Computed values

| Crystal | Space group | Case | Functional | Remark | Mean atomic volume [A^3/atom] | experiment |
|---|---|---|---|---|---|---|
| Al2O3 | R-3 | -1.5% biaxial strain in the (0001) plane | rigid-ion Morse (force field) | - | 8.4 | unstrained Al2O3 (R-3c): volume 8.49 Å³/atom (diffraction) |
| tetragonal manganese telluride | No. 119 | P = 1.5 GPa | DFT (PBEsol) | - | 28.3 | MnTe (P63/mmc) at ambient pressure: volume 25.25 Å³/atom (diffraction) |
| Ti4AlGeC2 | P-6m2 | +2.4% biaxial strain in the (0001) plane | DFT (PBE) | - | 14.2 | - |
| InBP2 | R3m | -1% biaxial strain in the (0001) plane | PBE+D3 | - | 17.9 | - |
| tetragonal ordered AgAl0.5Ga0.5Te2 | No. 82 | - | DFT (PBEsol) | - | 30.1 | - |
| InGa4As5 | I-4m2 | - | SevenNet-l3i5 (machine-learned potential) | - | 24.9 | - |
| cubic AgS | No. 216 | - | DFT (PBE) | - | 23.1 | - |
| monoclinic HfNb2MoN4 | No. 10 | - | WC | - | 10.8 | - |
| rhombohedral Mg3GdNi8 | No. 160 | - | PBE+U | - | 13.8 | - |
| MnFeGe4 | I422 | +2% biaxial strain in the (100) plane | DFT (PBEsol) | - | 14.4 | - |
| MoSi2-type TaNi2 | - | (100) plane strained biaxially by +0.75% | MACE-MPA-0 (machine-learned potential) | - | 13.5 | unstrained TaNi2 (I4/mmm): volume 13.23 Å³/atom (diffraction) |
| LaYO3 | P3m1 | +3% biaxial strain in the (10-10) plane | r2SCAN meta-GGA | - | 15.4 | - |
| RuCu | P3m1 | - | DFT (PBEsol) | - | 12.6 | - |
| zinc telluride | - | - | r2SCAN meta-GGA | - | 28.3 | volume 28.22 Å³/atom (diffraction) |
| wurtzite indium bismuthide | - | - | DFT (PBE) | - | 40.2 | InBi (P4/nmm): volume 29.88 Å³/atom (diffraction) |
| Mn3Fe9Co4 | Pmmm | -0.75% uniaxial strain along [001] | DFT (PBE) | - | 11.4 | - |
| InGaAl2O6 | Cm | - | DFT (PBEsol) | - | 10.9 | - |
| sodium chloride | - | - | DFT (PBEsol) | - | 22.0 | volume 22.19 Å³/atom (diffraction) |
| cubic calcium zirconate | - | - | optB88-vdW | - | 14.2 | volume 12.99 Å³/atom (diffraction) |
| ScGa2AlO6 | P-6m2 | - | r²SCAN+rVV10 | - | 10.5 | - |
| tetragonal MnAu2 | No. 139 | - | DFT (PBE) | - | 17.0 | - |
| Cd3Zn3STe5 | Cm | - | DFT (PBEsol) | - | 29.2 | - |
| tetragonal Ru2CoNi | No. 123 | - | DFT-LDA | doubtful | 11.7 | - |
| trigonal tellurium | No. 152 | P = 4 GPa | DFT (PBEsol) | - | 29.1 | Te (P3221) at ambient pressure: volume 33.77 Å³/atom (diffraction) |
| monoclinic Ir2Co5Ni | No. 12 | uniaxial [100] strain of -0.8% | MACE-MPA-0 (machine-learned potential) | - | 12.0 | - |
| cubic hafnium oxysulfide | No. 198 | (001) plane strained biaxially by +0.75% | PET-MAD-S 1.6+D3(BJ) (machine-learned potential) | - | 15.2 | - |
| rhombohedral Ti4C3N | No. 166 | (0001) plane strained biaxially by +0.75% | MACE-MPA-0 (machine-learned potential) | - | 10.1 | - |
| 4H-silicon carbide | No. 186 | P = 15 GPa | vdW-DF | - | 10.1 | SiC (R3m) at ambient pressure: volume 10.33 Å³/atom (diffraction) |
| monoclinic ordered GeS0.25Te0.25Se0.5 | No. 6 | - | rVV10 | - | 25.7 | - |
| HfSeO4 | P2/m | at 7.5 GPa | DFT (PBEsol) | - | 11.7 | - |
| Ir2ZnB2 | I4/mmm | -3.6% biaxial strain in the (001) plane | PET-OMAD-S+D3(BJ) (machine-learned potential) | - | 10.4 | unstrained Ir2ZnB2 (I4/mmm): volume 11.08 Å³/atom (diffraction) |
| tetragonal NaMgAs | No. 129 | (001) plane strained biaxially by -0.75% | PET-OMAD-S (machine-learned potential) | - | 22.5 | unstrained NaMgAs (P4/nmm): volume 23.26 Å³/atom (diffraction) |